B2 TiZn, +0.8% isotropic strain within the (001) plane | DFT-PBEsol | theoretical band-gap energy 0.00 eV
CsRbCrF₆ in Cmcm | DFT-r2SCAN | largest atomic spin magnetic moment 1.960 Bohr magnetons
SnCSi₂O₈ in C2 | MACE-MPA-0 (machine-learned potential) (remark: without LO-TO splitting) | highest optical phonon frequency at Γ 1108 cm-1
calcium chloride in Fm-3m | CHGNet 0.3.0+D3(BJ) (machine-learned potential) | volume per atom 24.8 Å³ per atom; vs expt.: CaCl2 (Pnnm): volume 28.09 Å³/atom (diffraction)
gallium arsenide, ultrathin sheet | PET-OMat-S (machine-learned potential) | lowest zone-centre optic mode frequency (negative when imaginary) -105.1 cm-1
TiTaC₂ in R-3m | DFT-PBEsol | volume per atom 10.5 Å³ per atom
InGa₃Al₂N₆ in Cm, +0.75% isotropic strain within the (001) plane | DFT-PBE | theoretical band-gap energy 1.60 eV
wurtzite BeO in P63mc, +1.6% biaxial strain in the (10-10) plane | Tersoff (force field) | volume per atom 7.6 Å³ per atom; vs expt.: unstrained BeO (P63mc): volume 6.90 Å³/atom (diffraction)
TiHf₂TaO₈ in P2 | MACE-MPA-0 (machine-learned potential) (remark: without LO-TO splitting) | highest optical phonon frequency at Γ 712 cm-1
Ruddlesden–Popper Ba₃Sn₂O₇ | DFT-PBEsol | formation energy -2.39 eV per atom
Ta₅Ge₃ in I4/mcm, at the lattice parameters of Mo₅Ge₃ | DFT-PBEsol | DOS within ~0.4 eV of EF 0.441 states/eV per atom
galena (lead sulfide), under an applied pressure of 6 GPa | PET-OMAD-S (machine-learned potential) (remark: without LO-TO splitting) | highest optical phonon frequency at Γ 127 cm-1; vs expt.: PbS (Fm-3m) at ambient pressure: highest zone-centre phonon 65.04 cm⁻¹ (300 K, zone-centre TO phonon)
BaSr₂Nb₃O₉ in P4/mmm | rev-vdW-DF2 | volume per atom 13.6 Å³ per atom
wolframite-type scandium tantalate | rev-vdW-DF2 | theoretical smallest valence-to-conduction band gap at the same k-point 4.007 eV
cubic gallium nitride, under an applied pressure of 4 GPa | HSE06@PBE | theoretical band-gap energy 2.92 eV; vs expt.: GaN (zincblende, F-43m) at ambient pressure: band gap 3.23 eV (298 K)
Cs2TlFeF6 in Fm-3m | DFT-r2SCAN | largest atomic spin magnetic moment 4.239 Bohr magnetons